Computed values

monoclinic TlAsSe2 in P2_1/c, at the r2SCAN+rVV10 geometry by r2SCANh -> calculated direct band gap 1.57 eV
K2Hg(CN)4 in Fd-3m by r2SCAN+D3 -> formation energy 0.0 eV atom⁻¹; vs measured: formation enthalpy -32.2 kJ/mol
olivine Tm2ZnS4 by DFT-PBEsol -> cell parameter a 13.189 Å, b 7.691 Å, c 6.202 Å; vs measured: a = 13.308, b = 7.769, c = 6.285 Å (diffraction, on the paper's own axes)
orthorhombic CuSe3Br in Pmna by DFT (r2SCAN) -> cell parameter a 14.393 Å, b 4.873 Å, c 7.541 Å; vs measured: a = 14.363, b = 4.488, c = 7.696 Å (diffraction, on the paper's own axes)
LiGaS2 in Pna21, on the r2SCAN structure by B3LYP -> calculated direct band gap 4.54 eV; vs measured: band gap 4.15 eV (orthorhombic Pna21, single crystal, optical absorption)
orthorhombic Eu3In2P4 in Pnnm by vdW-DF-cx -> net magnetic moment μ 2.3 μB/atom
caesium bismuth bromide perovskite, at the r2SCAN+rVV10 geometry by B3LYP -> calculated direct band gap 3.56 eV; vs measured: band gap 2.5 eV
magnesite (MgCO3) in R-3c by optB88-vdW -> elastic tensor component C33 153 GPa, elastic tensor component C44 56.3 GPa, elastic tensor component C66 92.2 GPa; vs measured: C33 156 GPa (magnesite), C44 54.8 GPa (magnesite, 298 K), C66 93 GPa (Brillouin scattering)
trigonal PGO (Pb5Ge3O11) in P3 by hybrid DFT (HSE06) -> bulk modulus B 32 GPa; vs measured: bulk modulus 39.51 GPa (trigonal, single crystal, 298 K, Hill average of single-crystal constants, adiabatic, ultrasonic pulse)
cubic mercury(II) telluride (HgTe) in F-43m by revPBE+D3 -> formation energy 0.0 eV atom⁻¹; vs measured: formation enthalpy -7.6 kcal/mol (298 K)
Cs2TlAgBr6 in Fm-3m by revPBE+D3 -> cell parameter a 11.196 Å; vs measured: a = 11.08 Å
orthorhombic PdSe2 in Pbca by SCAN -> cell parameter a 5.734 Å, b 5.873 Å, c 8.153 Å; vs measured: a = 5.77, b = 5.91, c = 7.73 Å (orthorhombic puckered pentagonal layered, single crystal, 300 K, Pbca setting, single-crystal X-ray diffraction, on the paper's own axes)
orthorhombic zinc monoarsenide by rev-vdW-DF2 -> formation energy -0.1 eV atom⁻¹
Heusler Pd2ZrAl by rev-vdW-DF2 -> formation energy -0.8 eV atom⁻¹
CsGdCdSe3 in Cmcm by r2SCAN+D4 -> calculated direct band gap 2.55 eV; vs measured: band gap 2.6 eV (single crystal, (010) face)
buetschliite (K2Ca(CO3)2) by r2SCAN+D3 -> bulk modulus B 56 GPa; vs measured: bulk modulus 46.9 GPa (single crystal, 295 K, single-crystal and powder synchrotron XRD in a diamond anvil cell)